Calculated properties

[Boltzmann equation in r2SCAN+rVV10] LiGe3SbTe5 in R3m, #160: share of the lattice thermal conductivity that is tunnelling between modes at 300 K by the Boltzmann equation in r2SCAN = 24.00 %, ratio of the best direction's lattice thermal conductivity to the worst's at 300 K by the Boltzmann equation in r2SCAN = 2.62, lattice thermal conductivity in its worst direction at 300 K by the Boltzmann equation in r2SCAN = 0.48 W/(m K), mean width of the phonons, as a share of their frequency, at 300 K by the Boltzmann equation in r2SCAN = 6.00 %, mean lattice thermal conductivity at 300 K by the Boltzmann equation in r2SCAN = 1.00 W/(m K)
[Boltzmann equation in r2SCAN] orthorhombic perovskite LaScO3: share of the lattice thermal conductivity that is tunnelling between modes at 300 K by the Boltzmann equation in r2SCAN = 8.48 %, ratio of the best direction's lattice thermal conductivity to the worst's at 300 K by the Boltzmann equation in r2SCAN = 1.18, lattice thermal conductivity in its worst direction at 300 K by the Boltzmann equation in r2SCAN = 4.69 W/(m K), mean width of the phonons, as a share of their frequency, in r2SCAN at 300 K = 2.6 %, mean lattice thermal conductivity at 300 K by the Boltzmann equation in r2SCAN = 5.15 W/(m K)
[Boltzmann equation in r2SCAN] Li2MgSnS4 in I-4: share of the lattice thermal conductivity that is tunnelling between modes at 300 K by the Boltzmann equation in r2SCAN = 1.18 %, ratio of the best direction's lattice thermal conductivity to the worst's at 300 K by the Boltzmann equation in r2SCAN = 1.23, lattice thermal conductivity in its worst direction at 300 K by the Boltzmann equation in r2SCAN = 8.92 W/(m K), mean width of the phonons, as a share of their frequency, at 300 K by the Boltzmann equation in r2SCAN = 1.12 %, mean lattice thermal conductivity in r2SCAN at 300 K = 9.6 W/(m K)
[Boltzmann equation in r2SCAN] Cr2F5 in C2/c, #15: share of the lattice thermal conductivity that is tunnelling between modes at 300 K by the Boltzmann equation in r2SCAN = 14.41 %, mean width of the phonons, as a share of their frequency, at 300 K by the Boltzmann equation in r2SCAN = 3.25 %
[Boltzmann equation in r2SCAN+rVV10] HgBeTe2 in I-42d, #122: share of the lattice thermal conductivity that is tunnelling between modes at 300 K by the Boltzmann equation in r2SCAN = 5.22 %, ratio of the lattice thermal conductivity in r2SCAN with dispersion forces at 300 K in the best direction to that in the worst = 1.12, lattice thermal conductivity in r2SCAN with dispersion forces at 300 K in the worst direction = 1.57 W/(m K), mean width of the phonons, as a share of their frequency, in r2SCAN with dispersion forces at 300 K = 2.4 %, mean lattice thermal conductivity at 300 K by the Boltzmann equation in r2SCAN = 1.69 W/(m K)
[Boltzmann equation in r2SCAN] Ga2SiS in I-42d: share of the lattice thermal conductivity that is tunnelling between modes at 300 K by the Boltzmann equation in r2SCAN = 1.51 %, ratio of the best direction's lattice thermal conductivity to the worst's at 300 K by the Boltzmann equation in r2SCAN = 1.04, lattice thermal conductivity in its worst direction at 300 K by the Boltzmann equation in r2SCAN = 12.84 W/(m K), mean width of the phonons, as a share of their frequency, at 300 K by the Boltzmann equation in r2SCAN = 1.45 %, mean lattice thermal conductivity in r2SCAN at 300 K = 13.02 W/(m K)
[Boltzmann equation in r2SCAN] TiGe2O6 in C2/c, #15: share of the lattice thermal conductivity that is tunnelling between modes at 300 K by the Boltzmann equation in r2SCAN = 13.75 %, ratio of the best direction's lattice thermal conductivity to the worst's at 300 K by the Boltzmann equation in r2SCAN = 1.96, lattice thermal conductivity in its worst direction at 300 K by the Boltzmann equation in r2SCAN = 2.48 W/(m K), mean width of the phonons, as a share of their frequency, in r2SCAN at 300 K = 2.7 %, mean lattice thermal conductivity at 300 K by the Boltzmann equation in r2SCAN = 3.36 W/(m K)
[Boltzmann equation in r2SCAN] Cd2ScSbO6 in R3: share of the lattice thermal conductivity that is tunnelling between modes at 300 K by the Boltzmann equation in r2SCAN = 8.53 %, ratio of the best direction's lattice thermal conductivity to the worst's at 300 K by the Boltzmann equation in r2SCAN = 1.04, lattice thermal conductivity in r2SCAN at 300 K in the worst direction = 4.36 W/(m K), mean width of the phonons, as a share of their frequency, at 300 K by the Boltzmann equation in r2SCAN = 3.23 %, mean lattice thermal conductivity at 300 K by the Boltzmann equation in r2SCAN = 4.48 W/(m K)
[Boltzmann equation in r2SCAN] Al2CTe in I-42d, #122: share of the lattice thermal conductivity that is tunnelling between modes at 300 K by the Boltzmann equation in r2SCAN = 0.81 %, ratio of the best direction's lattice thermal conductivity to the worst's at 300 K by the Boltzmann equation in r2SCAN = 1.16, lattice thermal conductivity in its worst direction at 300 K by the Boltzmann equation in r2SCAN = 19.50 W/(m K), mean width of the phonons, as a share of their frequency, in r2SCAN at 300 K = 0.5 %, mean lattice thermal conductivity in r2SCAN at 300 K = 20.55 W/(m K)
[Boltzmann equation in r2SCAN] BaFeTeO6 in C2: share of the lattice thermal conductivity that is tunnelling between modes at 300 K by the Boltzmann equation in r2SCAN = 3.53 %, mean width of the phonons, as a share of their frequency, at 300 K by the Boltzmann equation in r2SCAN = 1.77 %
[Boltzmann equation in r2SCAN+rVV10] Ga4GeAs2Te in I-42m, #121: share of the lattice thermal conductivity that is tunnelling between modes at 300 K by the Boltzmann equation in r2SCAN = 0.72 %, ratio of the lattice thermal conductivity in r2SCAN with dispersion forces at 300 K in the best direction to that in the worst = 1.14, lattice thermal conductivity in r2SCAN with dispersion forces at 300 K in the worst direction = 15.34 W/(m K), mean width of the phonons, as a share of their frequency, in r2SCAN with dispersion forces at 300 K = 0.7 %, mean lattice thermal conductivity at 300 K by the Boltzmann equation in r2SCAN = 16.73 W/(m K)
[Boltzmann equation in r2SCAN] Cu2In2TeS3 in C2: share of the lattice thermal conductivity that is tunnelling between modes at 300 K by the Boltzmann equation in r2SCAN = 1.51 %, ratio of the best direction's lattice thermal conductivity to the worst's at 300 K by the Boltzmann equation in r2SCAN = 1.11, lattice thermal conductivity in its worst direction at 300 K by the Boltzmann equation in r2SCAN = 5.93 W/(m K), mean width of the phonons, as a share of their frequency, at 300 K by the Boltzmann equation in r2SCAN = 2.49 %, mean lattice thermal conductivity at 300 K by the Boltzmann equation in r2SCAN = 6.26 W/(m K)
[Boltzmann equation in r2SCAN] Be2SnSiSb4 in I-4: share of the lattice thermal conductivity that is tunnelling between modes at 300 K by the Boltzmann equation in r2SCAN = 0.13 %, ratio of the best direction's lattice thermal conductivity to the worst's at 300 K by the Boltzmann equation in r2SCAN = 1.18, lattice thermal conductivity in its worst direction at 300 K by the Boltzmann equation in r2SCAN = 22.92 W/(m K), mean width of the phonons, as a share of their frequency, at 300 K by the Boltzmann equation in r2SCAN = 0.38 %, mean lattice thermal conductivity at 300 K by the Boltzmann equation in r2SCAN = 25.65 W/(m K)
[Boltzmann equation in r2SCAN] Sc4Ga4O11 in P1, #1: share of the lattice thermal conductivity that is tunnelling between modes at 300 K by the Boltzmann equation in r2SCAN = 32.43 %, ratio of the best direction's lattice thermal conductivity to the worst's at 300 K by the Boltzmann equation in r2SCAN = 1.22, lattice thermal conductivity in its worst direction at 300 K by the Boltzmann equation in r2SCAN = 2.54 W/(m K), mean width of the phonons, as a share of their frequency, at 300 K by the Boltzmann equation in r2SCAN = 4.04 %, mean lattice thermal conductivity at 300 K by the Boltzmann equation in r2SCAN = 2.85 W/(m K)
[Boltzmann equation in r2SCAN] Y3In5O12 in Ia-3d: share of the lattice thermal conductivity that is tunnelling between modes at 300 K by the Boltzmann equation in r2SCAN = 38.65 %, ratio of the best direction's lattice thermal conductivity to the worst's at 300 K by the Boltzmann equation in r2SCAN = 1.00, lattice thermal conductivity in its worst direction at 300 K by the Boltzmann equation in r2SCAN = 2.03 W/(m K), mean width of the phonons, as a share of their frequency, in r2SCAN at 300 K = 4.9 %, mean lattice thermal conductivity in r2SCAN at 300 K = 2.03 W/(m K)
[Boltzmann equation in r2SCAN] Cu2MgSiTe4 in I-42m, #121: share of the lattice thermal conductivity that is tunnelling between modes at 300 K by the Boltzmann equation in r2SCAN = 1.11 %, ratio of the best direction's lattice thermal conductivity to the worst's at 300 K by the Boltzmann equation in r2SCAN = 1.27, lattice thermal conductivity in r2SCAN at 300 K in the worst direction = 5.23 W/(m K), mean width of the phonons, as a share of their frequency, at 300 K by the Boltzmann equation in r2SCAN = 1.23 %, mean lattice thermal conductivity at 300 K by the Boltzmann equation in r2SCAN = 6.15 W/(m K)
[Boltzmann equation in r2SCAN] InNbO4 in C2/m: share of the lattice thermal conductivity that is tunnelling between modes at 300 K by the Boltzmann equation in r2SCAN = 6.34 %, ratio of the best direction's lattice thermal conductivity to the worst's at 300 K by the Boltzmann equation in r2SCAN = 1.90, lattice thermal conductivity in its worst direction at 300 K by the Boltzmann equation in r2SCAN = 4.77 W/(m K), mean width of the phonons, as a share of their frequency, at 300 K by the Boltzmann equation in r2SCAN = 2.57 %, mean lattice thermal conductivity in r2SCAN at 300 K = 6.58 W/(m K)
[Boltzmann equation in r2SCAN] AlSiCN in P3m1, #156: share of the lattice thermal conductivity that is tunnelling between modes at 300 K by the Boltzmann equation in r2SCAN = 0.02 %, ratio of the best direction's lattice thermal conductivity to the worst's at 300 K by the Boltzmann equation in r2SCAN = 1.44, lattice thermal conductivity in its worst direction at 300 K by the Boltzmann equation in r2SCAN = 231.93 W/(m K), mean width of the phonons, as a share of their frequency, at 300 K by the Boltzmann equation in r2SCAN = 0.18 %, mean lattice thermal conductivity in r2SCAN at 300 K = 300.21 W/(m K)
[Boltzmann equation in r2SCAN+rVV10] Sr3(BO3)As in P63/mmc, #194: share of the lattice thermal conductivity that is tunnelling between modes at 300 K by the Boltzmann equation in r2SCAN = 4.47 %, ratio of the best direction's lattice thermal conductivity to the worst's at 300 K by the Boltzmann equation in r2SCAN = 1.15, lattice thermal conductivity in its worst direction at 300 K by the Boltzmann equation in r2SCAN = 2.91 W/(m K), mean width of the phonons, as a share of their frequency, at 300 K by the Boltzmann equation in r2SCAN = 1.82 %, mean lattice thermal conductivity at 300 K by the Boltzmann equation in r2SCAN = 3.20 W/(m K)
[Boltzmann equation in r2SCAN] beta-Lu2Si2O7: share of the lattice thermal conductivity that is tunnelling between modes at 300 K by the Boltzmann equation in r2SCAN = 2.43 %, ratio of the best direction's lattice thermal conductivity to the worst's at 300 K by the Boltzmann equation in r2SCAN = 1.59, lattice thermal conductivity in its worst direction at 300 K by the Boltzmann equation in r2SCAN = 7.07 W/(m K), mean width of the phonons, as a share of their frequency, at 300 K by the Boltzmann equation in r2SCAN = 1.64 %, mean lattice thermal conductivity in r2SCAN at 300 K = 9.2 W/(m K); vs experiment: thermal conductivity 8.7 W/(m K) (polycrystal, 295 K, steady-state thermoreflectance)
[Boltzmann equation in r2SCAN+rVV10] ordered ZnSn0.5Ge0.5P2 in I-4, #82: share of the lattice thermal conductivity that is tunnelling between modes at 300 K by the Boltzmann equation in r2SCAN = 0.00 %, ratio of the best direction's lattice thermal conductivity to the worst's at 300 K by the Boltzmann equation in r2SCAN = 1.03, lattice thermal conductivity in its worst direction at 300 K by the Boltzmann equation in r2SCAN = 33.72 W/(m K), mean width of the phonons, as a share of their frequency, at 300 K by the Boltzmann equation in r2SCAN = 0.60 %, mean lattice thermal conductivity at 300 K by the Boltzmann equation in r2SCAN = 34.36 W/(m K)
[Boltzmann equation in r2SCAN+rVV10] NaBeAs in P63/mmc: share of the lattice thermal conductivity that is tunnelling between modes at 300 K by the Boltzmann equation in r2SCAN = 0.76 %, ratio of the best direction's lattice thermal conductivity to the worst's at 300 K by the Boltzmann equation in r2SCAN = 4.70, lattice thermal conductivity in its worst direction at 300 K by the Boltzmann equation in r2SCAN = 3.17 W/(m K), mean width of the phonons, as a share of their frequency, at 300 K by the Boltzmann equation in r2SCAN = 1.21 %, mean lattice thermal conductivity at 300 K by the Boltzmann equation in r2SCAN = 10.99 W/(m K)
[Boltzmann equation in r2SCAN] orthorhombic MgGeN2: share of the lattice thermal conductivity that is tunnelling between modes at 300 K by the Boltzmann equation in r2SCAN = 0.40 %, ratio of the best direction's lattice thermal conductivity to the worst's at 300 K by the Boltzmann equation in r2SCAN = 1.08, lattice thermal conductivity in its worst direction at 300 K by the Boltzmann equation in r2SCAN = 62.58 W/(m K), mean width of the phonons, as a share of their frequency, at 300 K by the Boltzmann equation in r2SCAN = 0.41 %, mean lattice thermal conductivity at 300 K by the Boltzmann equation in r2SCAN = 65.40 W/(m K)
[Boltzmann equation in r2SCAN] BaCu2GeS4 in P3121, #152: share of the lattice thermal conductivity that is tunnelling between modes at 300 K by the Boltzmann equation in r2SCAN = 10.60 %, ratio of the best direction's lattice thermal conductivity to the worst's at 300 K by the Boltzmann equation in r2SCAN = 1.07, lattice thermal conductivity in its worst direction at 300 K by the Boltzmann equation in r2SCAN = 1.73 W/(m K), mean width of the phonons, as a share of their frequency, at 300 K by the Boltzmann equation in r2SCAN = 4.59 %, mean lattice thermal conductivity at 300 K by the Boltzmann equation in r2SCAN = 1.82 W/(m K)